Calculated properties

NiFeF6 in #2 by r2SCAN+U -> volume 12 Å³ per atom
MgPdCd in #129 by PBEsol -> volume 19 Å³ per atom
Ge7SiAs8Se8 in #43, gap: HSE06, wavelength: 589, thickness: 500 by r2SCAN+rVV10 with independent particles and HSE06's gap -> spread of the absorption onset energy E_onset between polarisations 0.01 eV, linear absorption coefficient at a wavelength of 589 nm 0.00 per μm, maximum theoretical power conversion efficiency (PCE) of a solar absorber layer 500 nm thick 12.9 %, IPA optical dielectric constant 8.80
α-gallium oxide in #167 by a calculation of effective masses (r2SCAN on HSE06's structure, without spin-orbit coupling) -> ⟨mh*⟩ 1.93 m₀, DOS effective mass of electrons mde 0.25 m₀, smallest principal value of the conduction-band effective mass tensor 0.26 m₀, largest principal value of the conduction-band effective mass tensor 0.26 m₀, vertical energy gap from the conduction band edge to the next band up 3.98 eV, hole DOS mass 6.85 m₀ [measured: Ga2O3 (alpha (corundum, rhombohedral), R-3c): electron mass = 0.316 m_e (film, along c, infrared ellipsometry)]
BaZnSn in #194 by r2SCAN -> calculated density 5.61 g cm⁻³, signed distance to the hull of all other phases (positive above) -22 meV/atom, crystal binding energy relative to isolated atoms 2.89 eV atom⁻¹, density of states at the Fermi level 0.16 per eV per atom
Ag2ScInS4 in #166 by HSE06 -> calculated direct band gap 1.65 eV
Ba5Zr5Ge2S19 in #4 by r2SCAN -> calculated band gap Eg 1.4 eV
OsGaAl in #129 by r2SCAN+rVV10, averaged at 300 K -> ⟨mh*⟩ 0.21 m₀
spinel ZnGa2O4 in Fd-3m by r2SCAN -> electron Fröhlich coupling constant α 1.14, large-polaron binding energy Ep (electrons) 89.5 meV, Fröhlich coupling constant for holes 3.39, large hole polaron binding energy 276.0 meV, clamped-ion dielectric constant ε∞ for polaron modeling 3.85, static dielectric constant ε0 in the Fröhlich polaron model 10.5
Ti2NbO2N3 in C2/m by r2SCAN (remark: without LO-TO splitting) -> top zone-centre optical mode 771 1/cm
LuCdCI in #164 by r2SCAN+D4 -> volume 22 Å³ per atom
LiPbSb2 in P4/nmm by r2SCAN+rVV10 -> calculated density 7.29 g cm⁻³, crystal binding energy relative to isolated atoms 2.75 eV atom⁻¹, density of states at the Fermi level 0.386 per eV per atom
SrLaBr5 in #14 by r2SCAN -> ion-clamped dielectric constant (r²SCAN) 3.74
Ta2AlC MAX phase by PBEsol -> ρ(300 K) for 8 nm × 8 nm wire 18.1 uOhm cm
Li2CdTiO4 in #121 by r2SCAN -> static εr 8
ZnMoTeO6 in P21212, wavelength: 1550 by at 1550 nm, r2SCAN carried to HSE06's gap by Miller's rule -> maximum phase-matched d_eff at 1550 nm 4.49 pm/V, d_eff²/n³ for phase-matched SHG at 1550 nm 2.34 pm²/V², orientationally averaged second-order non-linear coefficient d for a 1550 nm pump 3.80 pm/V, d_max (all polarizations parallel, 1550 nm) 5.19 pm/V